DFT results

When tetragonal LaAuSb2 (#129) is calculated with revPBE, the G_iso is 27.6 GPa, the isotropic Young's modulus is 72.0 GPa, the polycrystalline Poisson's ratio ν is 0.305, the stiffness matrix element C11 is 104 GPa, the stiffness matrix element C12 is 43.4 GPa and the stiffness matrix element C13 is 47.1 GPa. In experiments on GeTe (R3m), the shear modulus is 23.4 GPa (ultrasonic pulse-echo time of flight), the Young's modulus is 58.5 GPa (rhombohedral, ceramic, 300 K, derived from ultrasonic sound velocities) and the Poisson's ratio is 0.25 (rhombohedral, ceramic, 300 K, derived from ultrasonic sound velocities). We ran r²SCANh on α-GeTe (#160) and found that its G_iso is 23.7 GPa, its isotropic Young's modulus is 56.8 GPa, its polycrystalline Poisson's ratio ν is 0.200, its stiffness matrix element C11 is 91.8 GPa, its stiffness matrix element C12 is 20.7 GPa and its stiffness matrix element C13 is 18.4 GPa. Experiment gives Na (Im-3m) a shear modulus of 2.53 GPa (bcc, 298 K), a Young's modulus of 6.8 GPa (bcc), a Poisson's ratio of 0.34 (bcc, 298 K, annealed), a C11 of 7.39 GPa (single crystal, 299 K, low reliability) and a C12 of 6.3 GPa (cubic, single crystal, 298 K, adiabatic). When body-centered cubic Na is calculated with rVV10, the G_iso is 2.98 GPa, the isotropic Young's modulus is 8.02 GPa, the polycrystalline Poisson's ratio ν is 0.344, the stiffness matrix element C11 is 9.6 GPa, the stiffness matrix element C12 is 8.1 GPa and the stiffness matrix element C13 is 8.1 GPa. In experiments on Rb (Im-3m), the shear modulus is 0.91 GPa (bcc), the Young's modulus is 2.4 GPa (bcc, 298 K), the Poisson's ratio is 0.3 (bcc, 298 K), the C11 is 3.42 GPa (6 K) and the C12 is 2.44 GPa (bcc). When cubic Rb (#229) is calculated with revTPSS, the G_iso is 0.955 GPa, the isotropic Young's modulus is 2.56 GPa, the polycrystalline Poisson's ratio ν is 0.338, the stiffness matrix element C11 is 3.0 GPa, the stiffness matrix element C12 is 2.5 GPa and the stiffness matrix element C13 is 2.5 GPa.